Co8Mn7CrS16 in P-4
functional: DFT-r2SCAN
volume: 19.4 Å³ per atom

orthorhombic Li₁₁AgF₁₂ in Pmmm
functional: DFT-r2SCAN
volume: 8.8 Å³ per atom

CuAlTe2 in I-42d
functional: r²SCAN+rVV10
volume: 27.1 Å³ per atom

tetragonal HfSe in I4₁md
functional: r²SCAN+rVV10
volume: 19.2 Å³ per atom

monoclinic Cu₁₅V₉O₃₂ in C2/m
functional: DFT-r2SCAN
volume: 10.8 Å³ per atom

monoclinic Zn₃Re₄Si₅O₆N₁₀ in Cm, no spin
functional: DFT-r2SCAN
volume: 9.8 Å³ per atom

K3AgMg4(AsO4)2(PO4)2·4H2O in P1
functional: DFT-HSE06
volume: 11.5 Å³ per atom

trigonal Ti₄Nb₂SnB₁₀S₂ in P3̄m1
functional: DFT-r2SCAN
volume: 11.2 Å³ per atom

orthorhombic TbCo₂P in Pnma, no spin
functional: DFT-r2SCAN
volume: 14.0 Å³ per atom

orthorhombic Ni₂B in Fddd
functional: DFT-r2SCAN
volume: 8.5 Å³ per atom
lab value: Ni2B (I4/mcm): volume = 8.82 Å³/atom (diffraction)

CsVO3 in Pbcm
functional: DFT-r2SCAN
volume: 19.4 Å³ per atom
lab value: volume = 19.11 Å³/atom (diffraction)

monoclinic PbSnP₄N₈ in Pc
functional: r²SCAN+rVV10
volume: 12.9 Å³ per atom